Computed values

NaLiV2O6 (space group C2/c), -1% biaxial strain in the (001) plane by PBEsol => lattice constant a 9.907 Å, lattice constant b 9.941 Å, lattice constant c 5.796 Å, density 2.853 g/cm³, mean distance to the nearest neighbour 1.780 Å, shortest distance from V to its first shell of neighbours 1.649 Å [measured: NaLiV2O6 (C2/c): a = 10.184, b = 9.067, c = 5.832 Å (X-ray diffraction, on the paper's own axes)]
Si2GeO6 (space group C222, #21), under 10 GPa pressure by PBEsol => lattice constant a 5.025 Å, density 3.075 g/cm³, mean distance to the nearest neighbour 1.606 Å, shortest distance from O to its first shell of neighbours 1.588 Å, change in volume -7.973 %
RuNiSi4 (space group R-3m, #166), under 1.5 GPa pressure by PBEsol => lattice constant a 3.850 Å, lattice constant c 19.32 Å, density 5.465 g/cm³, mean distance to the nearest neighbour 2.344 Å, shortest distance from Ru to its first shell of neighbours 2.399 Å, longest distance from Ru to its first shell of neighbours 2.438 Å
SnSiO4 (space group C2221, #20), biaxial ε∥ = -2%, (001) plane by PBEsol => lattice constant a 7.047 Å, lattice constant b 7.069 Å, lattice constant c 7.519 Å, density 3.738 g/cm³, mean distance to the nearest neighbour 1.695 Å, shortest distance from O to its first shell of neighbours 1.645 Å
SrCoCO2 (space group P4/mmm, #123) by PBE => lattice constant a 4.098 Å, lattice constant c 3.545 Å, density 5.315 g/cm³, mean distance to the nearest neighbour 2.071 Å
Ta2Nb2VN5 (space group C2/m, #12), under 3 GPa pressure by PBEsol => lattice constant a 10.13 Å, lattice constant b 3.037 Å, lattice constant c 7.497 Å, density 11.02 g/cm³, mean distance to the nearest neighbour 2.121 Å, shortest distance from Ta to its first shell of neighbours 2.103 Å
VSn2 (space group P6422, #181), +1.2% axial strain in the [0001] direction by PBEsol => lattice constant a 5.198 Å, lattice constant c 7.372 Å, density 8.328 g/cm³, mean distance to the nearest neighbour 2.873 Å, shortest distance from Sn to its first shell of neighbours 2.873 Å, longest distance from Sn to its first shell of neighbours 3.051 Å
Hf2ZrS6 (space group C2/m) by PBE+D3(BJ) => lattice constant a 13.10 Å, lattice constant b 3.616 Å, lattice constant c 8.504 Å, density 5.445 g/cm³, mean distance to the nearest neighbour 2.541 Å, β of the conventional cell 104.0 °
AgZn (space group P4/mmm, #123) by PBE (remark: doubtful: the k-mesh, or the interpolation on it, may be too coarse) => lattice constant a 3.159 Å, lattice constant c 3.236 Å
PbTi2SnO6 (space group P4/mmm, #123), under 4.5 GPa pressure by r2SCAN => lattice constant a 3.896 Å, lattice constant c 7.792 Å, density 7.266 g/cm³, mean distance to the nearest neighbour 2.106 Å, shortest distance from O to its first shell of neighbours 1.938 Å, longest distance from O to its first shell of neighbours 1.958 Å
AlSb (space group I-4m2, #119) by PBEsol => lattice constant a 5.426 Å, lattice constant c 3.090 Å, density 5.430 g/cm³, mean distance to the nearest neighbour 2.821 Å, shortest distance from Al to another atom 2.821 Å [measured: AlSb (cubic, F-43m): density 4.26 g/cm³ (298 K)]
InGa2AlO6 (space group R3, #146) by LDA => lattice constant a 5.036 Å, lattice constant c 13.51 Å, density 6.335 g/cm³, mean distance to the nearest neighbour 1.921 Å, shortest distance from Ga to its first shell of neighbours 1.907 Å, longest distance from Ga to its first shell of neighbours 2.103 Å
GaPbTe (space group R-3m, #166), biaxial ε∥ = -1%, (0001) plane by rev-vdW-DF2 => lattice constant a 3.922 Å, lattice constant c 42.95 Å, density 7.044 g/cm³, mean distance to the nearest neighbour 2.731 Å, shortest distance from Ga to its first shell of neighbours 2.661 Å, longest distance from Ga to its first shell of neighbours 2.870 Å
LaBiAl2O6 (space group P42/mcm, #132), under 4 GPa pressure by PBEsol => lattice constant a 5.274 Å, lattice constant c 7.572 Å, density 7.851 g/cm³, mean distance to the nearest neighbour 2.003 Å, shortest distance from La to its first shell of neighbours 2.464 Å, longest distance from La to its first shell of neighbours 2.864 Å
V2Ag9Al3 (space group P-3m1, #164) by PBE => lattice constant a 5.788 Å, lattice constant c 9.063 Å
Ag2CrI6O18 (space group R-3, #148) by PBE+U => lattice constant a 10.96 Å, lattice constant c 12.00 Å